According to PBE, sodium replacing potassium in elpasolite GaKRb2F6 (1 in every 4 substituted) has a unit-cell edge length a of 8.885 Å, a doped-site bond distance d_avg, averaged over the 6 nearest neighbours of 2.456 Å and a relative change in volume per atom of -2.951 %. According to r2SCAN, ZrTi2CN2(1 1 0) surface (space group I4mm) (film thickness 8.7 Å) has a surface energy γ of 1.45 J m-2. According to PBEsol, a neutral native carbon interstitial in Zr5CN4 (space group R-3m) (30 atoms per supercell, pure elements as reference) has a defect formation energy of 4.35 eV. According to MACE-MPA-0 (machine-learned potential), GaAlBi2O6 (space group R3) has a formation energy from the elements of -1.94 eV per atom. At the r2SCAN+SOC level, a neutral copper vacancy in Al4CuPt3 (space group R3) (supercell of 32 atoms) (remark: doubtful) shows a DOS near EF (about ±0.4 eV) of 0.182 states/eV per atom. At the r2SCAN level, a two-dimensional (2D) nanosheet of ScGe2SbS5 (space group P3m1) (1L) (remark: doubtful: it includes the strain energy of another functional's geometry) shows a formation energy from the elements of -0.73 eV per atom. At the PBE level, SnPb2S2Se (space group P3m1) shows a G_Hill of 21.82 GPa, a Young's modulus (Voigt–Reuss–Hill average) of 55.65 GPa, an elastic stiffness c11 of 76.52 GPa, an elastic stiffness c12 of 29.43 GPa and an elastic stiffness c13 of 27.85 GPa. At the PBEsol level, Hf2CN(10-10) surface (space group P-3m1) (film thickness 5.5 Å) shows a vacuum work function of 3.50 eV. According to r2SCAN, platinum digermanide(0 1 0) surface (space group Pnnm) (film thickness 9.3 Å) (remark: doubtful: it includes the strain energy of another functional's geometry) has a surface energy γ of 1.27 J m-2. According to PBEsol, C54-titanium disilicide(1 0 0) surface (film thickness 5.9 Å) has an average distance from each atom to its closest neighbor of 2.481 Å, a vertical distance between the film's topmost and bottommost nuclei of 4.693 Å and a minimum distance between any two atoms of 2.447 Å. Experiment gives GaS (P63/mmc) an ionisation energy of 6.5 eV. At the LDA level, a two-dimensional (2D) nanosheet of β-gallium monosulfide (2 monolayers) shows an ionization potential of 6.12 eV. At the PBEsol level, AlGa2SbAs2(1 0 0) surface (space group Imm2) (film thickness 6.2 Å) shows an average distance from each atom to its closest neighbor of 2.501 Å, a vertical distance between the film's topmost and bottommost nuclei of 4.871 Å and a minimum distance between any two atoms of 2.456 Å. According to GLLB-SC, AgLiF2(1 1 0) surface (space group I-42d) (film thickness 7.3 Å) has a calculated smallest direct gap of 4.615 eV. At the PBE+D3 level, a two-dimensional (2D) nanosheet of GaIn3Se4 (space group Pm) (1L) shows a calculated smallest direct gap of 1.722 eV. According to r2SCAN, Sn8AuPt(1 0 0) surface (space group C222) (film thickness 9.7 Å) (remark: doubtful: the cells may differ in a second way, such as a distortion that only some of them made, so their differences needn't come from the stated change) has a vacuum work function of 4.42 eV. At the LAK level, Re2BiCsO8 (space group P-3m1) shows a DOS near EF (about ±0.4 eV) of 0.479 states/eV per atom. At the PBEsol+D3(BJ) level, In substituting for Mg (next to 3 S and 1 Se) in Mg2SSe (space group R3m) (1 in 14) shows a total magnetic moment per cell of 0.926 μB and a largest atomic spin magnetic moment of 0.294 μB. At the r2SCAN level, CsRbCd2Br6 (space group Fm-3m) shows a crystallographic density Dx of 4.536 g/cm³, an average distance from each atom to its closest neighbor of 2.993 Å, a unit-cell edge length a of 11.05 Å, an average distance between Cs and its 12 nearest neighbours of 3.909 Å and an average distance between Rb and its 12 nearest neighbours of 3.909 Å. According to WC, rutile zinc(II) fluoride(1 1 0) surface (space group P42/mnm) (film thickness 10.0 Å) has an E_vac − E_CBM of 4.85 eV. According to PBEsol, LaSn4 (space group Cmcm) has a formation energy from the elements of -0.51 eV per atom. At the HSE06 level, 1T-hafnium(IV) sulfide (space group P-3m1) shows a calculated smallest direct gap of 2.687 eV. At the PBE level, Al5Cu2(0 1 0) surface (space group P-1) (film thickness 17.0 Å) shows a vacuum work function of 4.17 eV. Experiment gives BiNbO4 (P-1) a band gap of 3.36 eV (powder, diffuse reflectance). According to HSE06@PBE, BiNbO4 (space group P2/c) has a calculated smallest direct gap of 3.770 eV. At the PBE level, phosphorus replacing sulfur (next to 1 Ca and 3 Cd) in Ca2HgCdS4 (space group P3m1) (1 in every 16 substituted) shows a total magnetic moment per cell of 1 μB and a largest atomic spin magnetic moment of 0.430 μB. According to WC, AlInCdO4(11-20) surface (space group R3m) (film thickness 8.4 Å) (remark: doubtful: it includes the strain energy of another functional's geometry) has a surface energy γ of 1.06 J m-2. According to PBEsol, a film with its surfaces parallel to the (0001) planes of tantalum digermanide (~9 Å thick, outermost Ta replaced by V) has a magnetization M of 0.29 μB per atom. According to SevenNet-0 (machine-learned potential), WPb2O5 (space group C2/m) has a volume of 19.0 Å^3/atom. At the WC level, a film with its surfaces parallel to the (001) planes of lead monoselenide (~9 Å thick, outermost Pb replaced by Ge) shows an E_vac − E_CBM of 4.70 eV. According to LDA, Ga substituting for Ge (site 2 of 2) in Ge3Si3N8 (space group C2) (1 in 6) has a substitutional energy of 0.84 eV. At the PBE level, Al2Ga2PN3(1 1 0) surface (space group Fmm2) (film thickness 7.2 Å) shows an average distance from each atom to its closest neighbor of 1.921 Å, a vertical distance between the film's topmost and bottommost nuclei of 6.352 Å and a minimum distance between any two atoms of 1.797 Å. At the r2SCAN level, gallium replacing germanium in GeSb2Se4 (space group R3m) (1 in every 4 substituted) shows a calculated energy gap between occupied and unoccupied states of 0.000 eV. At the PBE+D3 level, a two-dimensional (2D) nanosheet of GaInS2 (space group P-3m1) (1L) shows a calculated smallest direct gap of 2.101 eV.